Simulation summary

- VNbO4 (space group Cmmm), at 10 GPa: TPSS magnetic moment 0.32 Bohr magnetons per atom
- WVO4 (space group Cmmm): PBE unit-cell parameter a 6.646 Å, lattice parameter b 6.854 Å, unit-cell parameter c 2.860 Å, calculated density 7.615 g/cm^3, avg. NN distance r_NN 1.967 Å, min. V–1NN distance 1.988 Å
- ScB3N4 (space group Imm2), at 3 GPa: GFN1-xTB (tight binding) V/N 9.0 Å^3/atom
- Cd5SeTe4 (space group R3m): PBEsol theoretical electronic band gap 0.34 eV [lab value: Cd5SeTe4 (alloy, F-43m): band gap = 1.43 eV (photoluminescence)]
- Fe2InO4 (space group R-3m), +3% biaxial strain in the (0001) plane: vdW-DF-C09 theoretical electronic band gap 0.00 eV
- HfZrSe4, free-standing 2D crystal, +3% biaxial strain in its plane: optB88-vdW E_strain 19.12 meV/atom, mean in-plane stress (σ_xx + σ_yy)/2 (negative in compression) 2.325 N/m
- AlP (space group P6_3mc), on the lattice of AlAs: HSE06@PBE theoretical direct band gap 2.715 eV [lab value: unstrained AlP (F-43m): smallest direct gap = 3.6 eV (298 K)]
- Ag (space group Fm-3m): r²SCAN incompressibility 103 GPa [lab value: bulk modulus = 103.6 GPa (single crystal, from (C11+2C12)/3, ultrasonic)]
- Ba3TaTi2O9 (space group P4/mmm), -1.5% uniaxial strain along [110]: PBE E_strain 2.577 meV/atom, σ_uniaxial (tensile > 0) -3.949 GPa
- CdS (space group P6_3mc), on the lattice of CdSe: LDA incompressibility 36 GPa [lab value: unstrained CdS (greenockite, P63mc): bulk modulus = 62.7 GPa (single crystal, 298 K, adiabatic)]
- Hf4Ta3 (space group Imm2), at 12 GPa: LDA unit-cell parameter a 2.787 Å, lattice parameter b 4.592 Å, unit-cell parameter c 19.54 Å, calculated density 16.69 g/cm^3, avg. NN distance r_NN 2.747 Å, min. Hf–1NN distance 2.731 Å
- Cu2Se (space group Pn-3m): HSE06 theoretical direct band gap 2.522 eV [lab value: Cu2Se (fluorite, Fm-3m): band gap = 1.2 eV (300 K, direct, uncertain)]
- A15 Mo3Si (space group Pm-3n): PET-OMat-S (machine-learned potential) polycrystalline shear modulus in the Voigt-Reuss-Hill approximation 133.7 GPa, VRH Young's modulus 338.8 GPa, elastic tensor component C11 483.0 GPa, elastic tensor component C12 122.3 GPa, elastic tensor component C44 109.2 GPa, Voigt-Reuss-Hill Poisson ratio ν_VRH 0.267 [lab value: Young's modulus = 294.2 GPa (293 K), C11 = 505 GPa (single crystal, nanoindentation), C44 = 130 GPa (single crystal, nanoindentation)]
- HfV (space group P-6m2), at 5 GPa: AM05 magnetic moment 0.51 Bohr magnetons per atom
- MgAlCH (space group P4/mmm), -1.5% uniaxial strain along [110]: PBEsol average DOS within approximately ±0.2 eV of the Fermi level 0.113 states/eV per atom, E_strain 1.107 meV/atom, σ_uniaxial (tensile > 0) -2.351 GPa
- K3TeF (space group Pm-3m), -1.2% biaxial strain in the (001) plane: HSE06@PBE theoretical direct band gap 3.440 eV
- AgCoAl (space group I4mm): MACE-MPA-0 (machine-learned potential) softest optical mode frequency at q = 0 (negative if unstable) 105.4 cm⁻¹
- Cd2InGa3O8 (space group R-3m): PBE theoretical electronic band gap 1.43 eV
- TaWS2Se2, sheet, -1.6% uniaxial strain in its plane, at right angles to a shortest lattice vector: r²SCAN average DOS within approximately ±0.2 eV of the Fermi level 0.393 states/eV per atom, E_strain 3.251 meV/atom, uniaxial membrane stress (negative in compression) -1.910 N/m
- cubic Ba2BiTaO6 (space group Fm-3m): revPBE theoretical electronic band gap 2.68 eV [lab value: Ba2BiTaO6 (R-3): band gap = 3.2 eV (film, 40 nm, optical absorption)]
- PtNiSi2 (space group Pmn2_1), -1.6% biaxial strain in the (100) plane: r²SCAN theoretical electronic band gap 0.00 eV
- WTe2 (space group Pmn21): PBE+D3(BJ) V/N 24.7 Å^3/atom
- CdZnSSe (space group P3m1): Stillinger-Weber (force field) V/N 23.7 Å^3/atom
- Ti2W3CN4 (space group P3m1), -1.5% biaxial strain in the (0001) plane: PBEsol unit-cell parameter a 2.826 Å, unit-cell parameter c 13.97 Å, calculated density 12.29 g/cm^3, avg. NN distance r_NN 2.126 Å, min. Ti–1NN distance 2.102 Å, d_max from Ti to its first coordination shell 2.187 Å
- zinc blende GaAs: PW91 (remark: without LO-TO splitting) highest Γ-point phonon frequency 252 cm⁻¹ [lab value: highest zone-centre phonon = 269.1 cm⁻¹ (polycrystal, 295 K, micro-Raman)]
- PbHfCSn (space group P3m1): rev-vdW-DF2 V/N 23.0 Å^3/atom
- CsPbBr3 (space group I4/mcm): HSE06@PBE theoretical electronic band gap 2.26 eV
- MnB2VO6 (space group R-3), +3.38% shear strain between [11-20] and [1-100]: PBEsol avg. NN distance r_NN 1.506 Å, min. B–1NN distance 1.379 Å, d_max from B to its first coordination shell 1.387 Å
- TiSiO4 (space group Cmmm): PBEsol (remark: doubtful) softest optical mode frequency at q = 0 (negative if unstable) 109.4 cm⁻¹, average high-frequency dielectric constant 5.744, directionally averaged long-wavelength refractive index 2.397
- normal spinel Mg2TiO4 (space group Fd-3m): PBEsol Voigt-Reuss-Hill Poisson ratio ν_VRH 0.280, v_L (polycrystal) 8.628 km/s, transverse elastic wave velocity in the polycrystal 4.767 km/s, elastic-constant Debye temperature T_D 722.0 K [lab value: longitudinal speed of sound = 8.48 km/s (spinel, polycrystal), transverse speed of sound = 4.67 km/s (spinel, polycrystal)]
- Sr2HfPbO6 (space group I4/m): MACE-MPA-0 (machine-learned potential) V/N 14.5 Å^3/atom
- Au2ClI (space group R-3m): PBEsol average DOS within approximately ±0.2 eV of the Fermi level 0.406 states/eV per atom, average v_F 4.422 10⁵ m/s